Calculated properties

natrotantite (Na₂Ta₄O₁₁)
functional: HSE
computed E_gap: 5.0 eV
expt.: band gap 4.1 eV (powder, UV-vis diffuse reflectance)